When copper(I) thiocyanate (Pbca, No. 61) is calculated with revTPSS, the lattice constant a is 6.609 Å, the lattice constant b is 11.033 Å and the lattice constant c is 7.180 Å. Measurements on it find a = 6.662, b = 10.994, c = 7.224 Å (diffraction, on the paper's own axes). We ran MS2 on C15 LaRh2 (Fd-3m) and found that its magnetic moment is 0.00 μB per atom. We ran vdW-DF3-opt2 on Ga3SmK3B12S12I (P6_322, No. 182) and found that its volume is 20.7 Å³ per atom. Experiment gives it a volume of 21.05 Å³/atom (293 K, diffraction). When alpha-dibismuth trimolybdenum dodecaoxide is calculated with vdW-DF2 (remark: it relaxed far from the starting structure), the formation energy is -2.09 eV per atom. When Nd10OSe14 (I41/acd) is calculated with SCAN, the formation energy is -2.25 eV per atom. We ran BLYP on Mn5Si3-type Zr5Si3 and found that its formation energy is -0.66 eV per atom. As measured, it has a formation enthalpy of -613 kJ/mol, or -0.794 eV/atom. We ran r2SCAN+D3 on rock-salt LaSe (Fm-3m) and found that its volume is 28.0 Å³ per atom. In the lab, LaSe (Fm-3m) shows a volume of 27.82 Å³/atom (diffraction). We ran LDA on dicobalt boride (I4/mcm, No. 140) and found that its magnetic moment is 0.51 μB per atom. Measurements on it find a saturation moment per atom of 0.507 μB (Al2Cu type, bulk magnetic measurements). We ran rVV10 on cesium triborate (P2_12_12_1, No. 19) and found that its computed least direct gap is 5.21 eV. As measured, it has an optical gap of 7.42 eV (absorption edge). We ran AM05 on the Fe-Mn-Ga compound Fe2MnGa (Fm-3m, No. 225) (remark: in its own antiferromagnetic order) and found that its magnetic moment is 0.00 μB per atom. We ran PBEsol on OsO4 (C2/c) and found that its lattice constant a is 9.735 Å, its lattice constant b is 4.737 Å, its lattice constant c is 8.850 Å and its cell angle β is 116.38 degrees. We ran optB86b-vdW on potassium chloride and found that its volume is 30.5 Å³ per atom. Measurements on it find a volume of 31.15 Å³/atom (diffraction). When Heusler SnTiCo2 (Fm-3m, No. 225) is calculated with r2SCANh, the formation energy is -0.40 eV per atom. Experiment gives it a formation enthalpy of -154 kJ/mol, or -0.398 eV/atom (powder, 298 K, high-temperature direct synthesis calorimetry). When C14 Os2Sc is calculated with AM05, the formation energy is -0.32 eV per atom. We ran r2SCAN0 on spinel mercury chromium selenide and found that its computed band gap is 1.37 eV. As measured, HgCr2Se4 (Fd-3m) has a band gap of 0.27 eV (4.2 K, optical absorption edge at liquid helium temperature). We ran PBEsol on Ga3Pr3Ge2O10S3 (P-62c, No. 190) and found that its volume is 15.3 Å³ per atom.